{"formula": "GaAlTe3 (gallium aluminum telluride)", "sg": "R3c", "xc": "LDA", "cell volume per atom [Å³/atom]": 26.2}
{"formula": "intermetallic BaSrAgBi", "sg": "F-43m", "xc": "GGA-PBEsol", "cell volume per atom [Å³/atom]": 33.2}
{"formula": "MgZnIn2F6 (magnesium zinc indium fluoride)", "sg": "Fm-3m", "xc": "GGA-PBEsol", "cell volume per atom [Å³/atom]": 13.7}
{"formula": "Hf3S3SeTe2", "sg": "P31m", "xc": "r²SCAN+D3(BJ)-ATM", "cell volume per atom [Å³/atom]": 26.1}
{"formula": "CoB", "sg": "Pnma", "case": "-1.5% biaxial strain in the (010) plane", "xc": "GGA-PBEsol", "cell volume per atom [Å³/atom]": 7.4, "experiment": "unstrained CoB (Pnma): volume 7.86 Å³/atom (diffraction)"}
{"formula": "LiRbHgTe", "sg": "F-43m", "xc": "GGA-PBEsol", "cell volume per atom [Å³/atom]": 30.5}
{"formula": "NaS (sodium sulfide)", "sg": "P-6m2", "xc": "LDA", "cell volume per atom [Å³/atom]": 21.2, "experiment": "NaS (R-3m): volume 26.23 Å³/atom (diffraction)"}
{"formula": "In5GaSb6 (indium gallium antimonide)", "sg": "C222", "xc": "r²SCAN+D3(BJ)", "cell volume per atom [Å³/atom]": 33.5}
{"formula": "InGa4P2As3", "sg": "R3m", "case": "+1.2% biaxial strain in the (0001) plane", "xc": "r²SCANh", "cell volume per atom [Å³/atom]": 23.1}
{"formula": "La2YFeRu2Si6", "sg": "C2", "xc": "PET-OMat-S (machine-learned potential)", "cell volume per atom [Å³/atom]": 18.5}
{"formula": "Sr3Lu2O5Te", "sg": "P4/mmm", "xc": "GGA-PBEsol", "cell volume per atom [Å³/atom]": 18.5}
{"formula": "8H-ZnS", "xc": "vdW-DF-C09", "cell volume per atom [Å³/atom]": 19.8, "experiment": "volume 19.71 Å³/atom (8-layer polytype, diffraction)"}
{"formula": "SrSiO3", "sg": "P212121", "xc": "GGA-PBEsol", "cell volume per atom [Å³/atom]": 14.0, "experiment": "SrSiO3 (C2/c): volume 14.92 Å³/atom (293 K, diffraction)"}
{"formula": "PbSnSSe", "sg": "R3m", "case": "-3% (0001) biaxial strain", "xc": "SevenNet-0 (machine-learned potential)", "cell volume per atom [Å³/atom]": 27.4}
{"formula": "zinc blende HgTe", "case": "ε_[110] = -1.5%, uniaxial", "xc": "B3PW91", "cell volume per atom [Å³/atom]": 35.6, "experiment": "unstrained HgTe (F-43m): volume 33.70 Å³/atom (diffraction)"}
{"formula": "ordered CdSe0.5Te0.5", "sg": "P3m1", "xc": "r²SCAN", "cell volume per atom [Å³/atom]": 32.0}
{"formula": "Nb2AgC", "sg": "P63/mmc", "xc": "PET-OMat-S (machine-learned potential)", "cell volume per atom [Å³/atom]": 15.5}
{"formula": "SrNiRuGe2 (strontium nickel ruthenium germanide)", "sg": "I-4m2", "case": "-3% (001) biaxial strain", "xc": "r²SCAN+rVV10", "cell volume per atom [Å³/atom]": 18.0}
{"formula": "ordered Ge0.5Sn0.5S", "sg": "Amm2", "xc": "LDA", "cell volume per atom [Å³/atom]": 20.6}
{"formula": "TiNb2Si6 (titanium niobium silicide)", "sg": "C222", "xc": "GGA-PBEsol", "cell volume per atom [Å³/atom]": 14.2}
{"formula": "intermetallic IrCu2Al", "sg": "I4/mmm", "xc": "WC", "cell volume per atom [Å³/atom]": 12.8}
{"formula": "Ca2SSe", "sg": "P4/mmm", "case": "+0.75% biaxial strain in the (001) plane", "xc": "GGA-PBEsol", "cell volume per atom [Å³/atom]": 24.1}
{"formula": "KNaLi2Se2 (potassium sodium lithium selenide)", "sg": "P4mm", "xc": "WC", "cell volume per atom [Å³/atom]": 22.2}
{"formula": "La4Sb2S3", "sg": "P-3m1", "xc": "PET-OMAD-S+D3(BJ) (machine-learned potential)", "cell volume per atom [Å³/atom]": 29.7}
{"formula": "intermetallic TiAgZn2", "sg": "Fm-3m", "xc": "PBEsol+SOC", "cell volume per atom [Å³/atom]": 14.8}
{"formula": "W2Ti2Te5Se3", "sg": "Pm", "xc": "rVV10", "cell volume per atom [Å³/atom]": 25.6}
{"formula": "intermetallic Au2ZrAl", "sg": "P4/mmm", "xc": "HSE06", "cell volume per atom [Å³/atom]": 17.7}
{"formula": "WAs2 (tungsten arsenide)", "sg": "C2/m", "case": "+1% (001) biaxial strain", "xc": "r²SCAN", "cell volume per atom [Å³/atom]": 17.2}
{"formula": "Ta3NbV2N6", "sg": "P-6", "xc": "GGA-PBEsol", "cell volume per atom [Å³/atom]": 10.5}
{"formula": "intermetallic Pd2InTi", "sg": "P4/mmm", "xc": "TPSS", "cell volume per atom [Å³/atom]": 16.7}
{"formula": "ordered Ge0.5Sn0.5O2", "sg": "P21/c", "xc": "GGA-PBEsol", "cell volume per atom [Å³/atom]": 10.7}
{"formula": "Al4PBiSb2", "sg": "P-4m2", "xc": "r²SCAN", "cell volume per atom [Å³/atom]": 27.6}